First-principles data

Q: What does PET-OMAD-S+D3(BJ) (machine-learned potential) give for hexagonal YHBrI (P63mc) ([0001] axis strained uniaxially by +2%) (remark: without LO-TO splitting)?
A: The highest Γ-point phonon frequency is 1066 1/cm.

Q: What does r²SCAN give for monoclinic SnMg2S3O (Cm) ([001]–[010] shear strain: +1.8%) (remark: without LO-TO splitting)?
A: The highest Γ-point phonon frequency is 572 1/cm.

Q: What does r²SCAN give for rhombohedral AcCsSeTe (R3m) ([0001] axis strained uniaxially by -2.4%) (remark: without LO-TO splitting)?
A: The highest Γ-point phonon frequency is 129 1/cm.

Task: estimate the r²SCAN result for HP-bismuth sesquioxide (+0.8% (10-10) biaxial strain) (remark: without LO-TO splitting).
Answer: highest Γ-point phonon frequency 568 1/cm

Q: What does rVV10 give for orthorhombic ordered Bi2Te1.5S1.5 (Pmn21) (remark: without LO-TO splitting)?
A: The highest Γ-point phonon frequency is 251 1/cm.

Task: estimate the PBEsol+D3(BJ) result for fluorite-type SrCl2 (Fm-3m) (-2.4% uniaxial strain along [110], other dimensions held) (remark: without LO-TO splitting).
Answer: highest Γ-point phonon frequency 202 1/cm

Task: estimate the PET-MAD-S 1.6 (machine-learned potential) result for wurtzite indium monophosphide (+1.5% axial strain along [1-100] at fixed cross-section) (remark: without LO-TO splitting).
Answer: highest Γ-point phonon frequency 315 1/cm
When unstrained InP (zincblende, F-43m) is measured, the highest zone-centre phonon is 308.2 cm⁻¹ (4.2 K, quoted from earlier work).

Q: What does PET-OMat-S (machine-learned potential) give for tetragonal NiCoLaP2 (I-4m2) (+2% (001) biaxial strain) (remark: without LO-TO splitting)?
A: The highest Γ-point phonon frequency is 322 1/cm.

Task: estimate the GGA-PBEsol result for MgCN2 (R-3m) (remark: without LO-TO splitting).
Answer: highest Γ-point phonon frequency 2152 1/cm

Q: What does GGA-PBEsol give for hexagonal Ga3NiRh2Zr3 (P-62m) (remark: without LO-TO splitting)?
A: The highest Γ-point phonon frequency is 242 1/cm.

Q: What does r²SCAN give for rhombohedral Al2In3P3Sb2 (R3m) (remark: without LO-TO splitting)?
A: The highest Γ-point phonon frequency is 429 1/cm.

Task: estimate the GAM result for trigonal TiLiTe2 (P-3m1) (lattice parameters set to LiScTe2 values) (remark: without LO-TO splitting).
Answer: highest Γ-point phonon frequency 214 1/cm

Q: What does r²SCAN give for wurtzite magnesium telluride (at p = 2 GPa) (remark: without LO-TO splitting)?
A: The highest Γ-point phonon frequency is 281 1/cm.

Q: What does PET-OMat-S (machine-learned potential) give for tetragonal SnSrSSe (P4/mmm) (remark: without LO-TO splitting)?
A: The highest Γ-point phonon frequency is 199 1/cm.

Task: estimate the HSE result for CdHgZn2Se4 (P3m1) (+4.5% shear strain between [11-20] and [1-100]) (remark: without LO-TO splitting).
Answer: highest Γ-point phonon frequency 224 1/cm

Task: estimate the r2SCAN+D3(BJ) result for monoclinic C2Cl4S2 (P21/c) (at p = 6 GPa) (remark: without LO-TO splitting).
Answer: highest Γ-point phonon frequency 857 1/cm

Task: estimate the r²SCAN result for rhombohedral ZnGaScO4 (R3m) (+1.5% (0001) biaxial strain) (remark: without LO-TO splitting).
Answer: highest Γ-point phonon frequency 665 1/cm

Q: What does PET-MAD-S 1.6 (machine-learned potential) give for trigonal MoSiGe (P3212) (+1.5% (0001) biaxial strain) (remark: without LO-TO splitting)?
A: The highest Γ-point phonon frequency is 351 1/cm.

Q: What does GGA-PBEsol give for orthorhombic lanthanum scandium oxide (Imma) (remark: without LO-TO splitting)?
A: The highest Γ-point phonon frequency is 685 1/cm.

Task: estimate the GGA-PBEsol result for hexagonal TlYSe2 (P63/mmc) (-2% (0001) biaxial strain) (remark: without LO-TO splitting).
Answer: highest Γ-point phonon frequency 235 1/cm

Task: estimate the r²SCAN result for Be2Zn3Se4Te (R3m) (-3% biaxial strain in the (11-20) plane, other dimensions held) (remark: without LO-TO splitting).
Answer: highest Γ-point phonon frequency 578 1/cm

Task: estimate the GGA-PBEsol result for LaCoZn (P-6m2) (on the lattice of LaIrZn) (remark: without LO-TO splitting).
Answer: highest Γ-point phonon frequency 180 1/cm

Q: What does GGA-PBEsol give for cubic Cu4NiZr (F-43m) (remark: without LO-TO splitting)?
A: The highest Γ-point phonon frequency is 377 1/cm.

Task: estimate the r²SCAN result for orthorhombic scandium orthoniobate (Cmc21) (remark: without LO-TO splitting).
Answer: highest Γ-point phonon frequency 949 1/cm

Q: What does HSE give for Al3B2As5 (Imm2) (+3% biaxial strain in the (100) plane) (remark: without LO-TO splitting)?
A: The highest Γ-point phonon frequency is 585 1/cm.

Task: estimate the GGA-PBEsol result for Pd7Zn (I4/mmm) (remark: without LO-TO splitting).
Answer: highest Γ-point phonon frequency 232 1/cm

Q: What does LDA give for monoclinic Ba4AsSe2Cl (P2/m) (remark: without LO-TO splitting)?
A: The highest Γ-point phonon frequency is 153 1/cm.

Task: estimate the GGA-PBEsol result for tetragonal NbNa2O3F (I4mm) (remark: without LO-TO splitting).
Answer: highest Γ-point phonon frequency 805 1/cm

Q: What does MEAM (force field) give for fluorite-type platinum dialuminide (Fm-3m) ([001] axis strained uniaxially by -2.4%) (remark: without LO-TO splitting)?
A: The highest Γ-point phonon frequency is 423 1/cm.

Task: estimate the GGA-PBEsol result for trigonal Al2V3Ti3C4 (P-3m1) (remark: without LO-TO splitting).
Answer: highest Γ-point phonon frequency 698 1/cm

Q: What does r2SCAN+rVV10 give for Sn2In2STe4 (P-3m1) (remark: without LO-TO splitting)?
A: The highest Γ-point phonon frequency is 189 1/cm.

Task: estimate the MACE-MPA-0 (machine-learned potential) result for orthorhombic CuPdYLa (Amm2) (remark: without LO-TO splitting).
Answer: highest Γ-point phonon frequency 133 1/cm